| compound | space group | system | functional | remark | result | experimental value |
|---|---|---|---|---|---|---|
| AlGa₂In₂Sb₅ | R3m | - | r²SCAN | - | formation energy -0.2 eV per atom | - |
| Sr2PbO4-type SnCd₂O₄ | - | -2.4% biaxial strain in the (100) plane | HSE06 | - | lattice constant a 5.682 Å; lattice constant b 9.733 Å; lattice constant c 3.118 Å; density 7.850 g/cm³; mean distance to the nearest neighbour 2.123 Å; shortest distance from Cd to its first shell of neighbours 2.290 Å | SnCd2O4 (Pbam): a = 5.546, b = 9.888, c = 3.193 Å (diffraction, on the paper's own axes) |
| ZnHg₃STe₃ | R3m | +1.2% biaxial strain in the (11-20) plane | Stillinger-Weber (force field) | without LO-TO splitting | highest zone-center phonon frequency 376 cm⁻¹ | - |
| VWTe₄ | R3m | - | LDA | - | net magnetic moment 0.1 μB per atom | - |
| Sn₃Se₄ | C2/m | - | PET-OMAD-S (machine-learned potential) | - | shear modulus (Hill average) 16.31 GPa; Young's modulus (Hill average) 43.06 GPa; Poisson's ratio (Hill average) 0.320; longitudinal speed of sound in a polycrystal 3.238 km/s; transverse speed of sound in a polycrystal 1.667 km/s; elastic Debye temperature 184.9 K | - |
| ZnCaO₂ | P3₁21 | - | HISS | - | bulk modulus 118 GPa | - |
| K₂CsCl₃ | P3̄m1 | - | HSE06+BSE | - | refractive index at 589 nm with excitons 1.721 | - |
| AuCs₂Cl | Fm3̄m | - | RPA@r2SCAN | - | formation energy -1.3 eV per atom | - |
| brookite (TiO₂) | - | -0.8% uniaxial strain along [001] | Buckingham (force field) | - | energy relative to the unstrained cell 0.442 meV/atom; uniaxial stress, positive in tension -1.702 GPa | - |
| AgCaAs | I4/mmm | - | optB86b-vdW | - | density of states within about 0.2 eV of the Fermi level 0.460 states/eV per atom | - |
| PbCu₂GeCl₆ | R3̄ | - | GGA-PBEsol | - | mean electron effective mass 0.51 electron masses | - |
| Al₅InN₄P₂ | P3m1 | - | MS1 | doubtful: it includes the strain energy of another functional's geometry | formation energy -0.8 eV per atom | - |